DFT results

[DFT (PBE)] Hf2ZrTa3N6 [P-62m], (10-10) surface, 13.7 Å film: workfunction = 4.0 eV
[DFT-LDA] Mg3ZnN [R-3m], neutral N vacancy, 40-atom cell, from the pure elements (remark: doubtful: it includes the strain energy of another functional's geometry): energy of formation = 2.2 eV
[DFT (PBEsol)] monoclinic Ag2In5 [#12]: lowest optical phonon frequency at Γ (imaginary shown as negative) = 29.55 cm^-1
[DFT (PBEsol)] rock-salt LaSb (110) surface [#225], slab thickness = 6.8 Å: specific surface energy = 1.1 J m⁻²
[DFT (PBEsol)] cubic ZnO [#216]: mean atomic volume = 12 A^3/atom [experiment: ZnO (P63mc): volume = 11.80 Å³/atom (diffraction)]
[DFT (PBE)] Mg2AsI [R3m], (11-20) surface, 6.7 Å film: CBM depth below vacuum = 3.6 eV
[revPBE+D3(BJ)] Au2Cu2InSn3 [P3m1] (remark: doubtful: it includes the strain energy of another functional's geometry): heat of formation = -0.1 eV per atom
[vdW-DF-cx] monoclinic SnPtS2Se2 [#6], bromine incorporated on the selenium sublattice (next to 1 Pt and 2 Sn), 1 in every 8 substituted (remark: doubtful: it includes the strain energy of another functional's geometry): substitution energy E_sub = -0.5 eV
[PET-OMat-S (machine-learned potential)] orthorhombic ZrTi2N3 [#71] (remark: without LO-TO splitting): top zone-centre optical mode = 551 cm^-1
[revPBE+D3(BJ)] D019 Mg3Cd (0001) surface, slab thickness = 12.7 Å: D(E) averaged from about 0.2 eV below to about 0.2 eV above EF = 0.391 states/eV per atom
[DFT (r2SCAN)] orthorhombic YCrO3 (remark: not the ground state): theoretical band-gap energy = 2.0 eV
[DFT (PBE)] In2GaAlN4 [P3m1], (11-20) surface, 5.1 Å film: average nearest-neighbor distance = 1.937 angstrom, vertical distance between the film's topmost and bottommost nuclei = 3.677 angstrom, shortest interatomic contact = 1.812 angstrom
[DFT (r2SCAN)] Ba3Zr2O7 [I4/mmm], neutral Zr vacancy, 24-atom cell, from the pure elements: energy of formation = 16.9 eV
[PET-OMat-S+D3(BJ) (machine-learned potential)] orthorhombic Ga3AlSb4 [#25], neutral gallium vacancy defect (site 2 of 2), 32 atoms per supercell, pure elements as reference: energy of formation = 1.9 eV
[SevenNet-0 (machine-learned potential)] FeCoNi [I4mm] (remark: doubtful: it relaxed to a cell whose proportions differ from the given one's by over 8%; without LO-TO splitting): top zone-centre optical mode = 239 cm^-1
[DFT (PBEsol)] tetragonal NaInTe2 (101) surface [#140], slab thickness = 10.8 Å: average nearest-neighbor distance = 2.891 angstrom, vertical distance between the film's topmost and bottommost nuclei = 9.093 angstrom, shortest interatomic contact = 2.641 angstrom